Calculated properties

Nb6PtGe (Pm-3)
functional: r²SCAN+rVV10
density ρ: 10.05 g/cc
energy relative to the most stable decomposition products: 62 meV per atom
atomization energy per atom: 6.73 eV atom⁻¹
DOS at EF: 1.21 per eV per atom

tetragonal Zn₅In₂Te₈ (zinc indium telluride) (I4̄m2, tetragonal)
functional: HSE
HSE06 Fermi surface complexity factor for electrons: 1.1
smallest principal electron effective mass (HSE06): 0.17 m_e
HSE06 electron effective mass along the heaviest direction: 0.18 m_e
smallest HSE06 direct gap between the first and second conduction bands near the band edge: 0.02 eV
assured electron complexity factor (HSE06): 1.1
assured electron density-of-states effective mass (HSE06): 0.18 m_e

orthorhombic intermetallic Fe₅CoGa₂ (Pbam, orthorhombic)
functional: r²SCAN
formation energy from the elements: -0.13 eV atom⁻¹

trigonal SrAlGeF (P3m1, trigonal)
functional: r²SCAN
volume: 20.7 Å³ per atom

CdBe4Te5 (I-4), temperature: 300
functional: r²SCAN+rVV10
lattice thermal conductivity κL in the c direction at 300 K from the phonon BTE with the r2SCAN functional: 11.46 W/m-K

monoclinic Ba₂V₃O₉ (barium vanadium oxide) (P2₁, monoclinic)
functional: r²SCAN+U, with HSE06's ε∞
static relative permittivity: 13.2

KSi2N3 (Cmc21)
functional: HSE
calculated smallest direct gap: 5.49 eV

monoclinic Y₂FeCrO₆ (yttrium iron chromium oxide) (P2₁/c, monoclinic), temperature: 300
functional: HSE
relative contribution of four-phonon processes to the scattering of heat-carrying modes at 300 K, from the Boltzmann transport equation with HSE06: 7.7 %
phonon mean free path at which the normalized cumulative κL reaches 0.5 (BTE with HSE06, T = 300 K): 52.0 nm

monoclinic Bi₃SbTe₂ (C2/c, monoclinic), (112̄) surface
functional: r²SCAN+rVV10
surface energy: 0.38 J m-2

scheelite-type TbCrO₄
functional: Meep, on r²SCAN+U with the gap of HSE06
wire-grid PER at 193 nm: 29.2 dB
WGP transmission T (λ = 193 nm): 27 %

Y3InO6 (R-3)
functional: r²SCAN
net spin moment: 0.00 Bohr magnetons per atom

monoclinic MgCd₂Te₃ (magnesium cadmium telluride) (Cc, monoclinic)
functional: HSE
calculated energy gap: 2.15 eV

orthorhombic SrMgGe (strontium magnesium germanide) (Pnma, orthorhombic)
functional: HSE
hole Fermi surface complexity factor (HSE06): 1.0
HSE06 hole effective mass along the lightest direction: 0.35 m_e
HSE06-calculated hole mass mh along the highest-mass direction: 0.60 m_e
min[E_VB1(k) − E_VB2(k)] for the top two valence bands near the VBM (HSE06): 0.07 eV
assured hole Fermi surface complexity factor (HSE06): 1.0
assured m*_DOS,h (HSE06): 0.48 m_e

K6Co2O7 (P21/c), (001) surface
functional: r²SCAN+U
surface energy: 0.50 J m-2

CrVO4-type InVO₄
functional: HSE
net spin moment: 0.00 Bohr magnetons per atom

gaspéite (NiCO₃)
functional: r²SCAN+U
volume: 9.0 Å³ per atom
measured: volume 8.98 Å³/atom (diffraction)

monoclinic HfZr₂C₂ (hafnium zirconium carbide) (C2/c, monoclinic), (101̄) surface
functional: r²SCAN
work function Φ: 3.23 eV

monoclinic Tl₃P₁₁ (thallium phosphide) (Cm, monoclinic)
functional: r²SCAN
shear modulus: 10 GPa
E: 26 GPa

rhombohedral La₆WO₁₂ (lanthanum tungsten oxide) (R3̄, rhombohedral)
functional: HSE
highest principal lattice thermal conductivity at 300 K from the Peierls–Boltzmann equation with the HSE06 hybrid functional: 3.35 W/m-K

rhombohedral V₅Ga₂C₃ (vanadium gallium carbide) (R3̄m, rhombohedral)
functional: r²SCAN
λep⟨(ħω)²⟩ in r²SCAN, including any correction for spin–orbit coupling: 669 meV²
ω_log: 37.2 meV

LaSbS3 (P21/c)
functional: r²SCAN, of the electrons alone, at long wavelengths
birefringence Δn: 0.119
refraction index: 2.656

orthorhombic Ba₂SmInSe₅ (barium samarium indium selenide) (Cmc2₁, orthorhombic)
functional: HSE
remark: 4f levels left out
calculated energy gap: 1.97 eV

orthorhombic La₂SiP (Cmcm, orthorhombic)
functional: r²SCAN+rVV10
density ρ: 5.16 g/cc
energy relative to the most stable decomposition products: 14 meV per atom
atomization energy per atom: 5.51 eV atom⁻¹
DOS at EF: 0.42 per eV per atom

Ba11Mg8Bi14 (C2/m), (201) surface
functional: r²SCAN
surface energy: 0.51 J m-2

BaAlO(BO3) (Cccm)
functional: HSE
calculated smallest direct gap: 6.32 eV
calculated SOC-corrected band gap: 6.29 eV

hexagonal Fe₃GaSi₂ (iron gallium silicide) (P6/mmm, hexagonal), (112̄1) surface
functional: r²SCAN
surface energy: 2.12 J m-2

monoclinic ZrNb₅C₄ (zirconium niobium carbide) (C2/m, monoclinic)
functional: isotropic Eliashberg theory in r²SCAN
r2SCAN superconducting transition temperature from isotropic Eliashberg theory including any spin-orbit correction: 0.8 K

scheelite-type CaMoO₄
functional: DD-RSH-CAM with spin-orbit coupling
calculated energy gap: 6.42 eV
measured: band gap 4.5 eV (tetragonal scheelite, single crystal, optical absorption)

orthorhombic MgCd₂Se₃ (magnesium cadmium selenide) (Imm2, orthorhombic)
functional: r²SCAN+rVV10
formation energy from the elements: -0.97 eV atom⁻¹

hexagonal Ni₂Mo₃O₈ (nickel molybdenum oxide) (P6₃mc, hexagonal)
functional: r²SCAN+U
density ρ: 6.23 g/cc
energy relative to the most stable decomposition products: 127 meV per atom

rhombohedral La₆MoO₁₂ (lanthanum molybdenum oxide) (R3̄, rhombohedral)
functional: r²SCAN
LTC in the direction of easiest heat flow at 300 K from the phonon Boltzmann equation at the r2SCAN level: 3.50 W/m-K

SrCa4O5 (C2/m)
functional: HSE
calculated smallest direct gap: 5.48 eV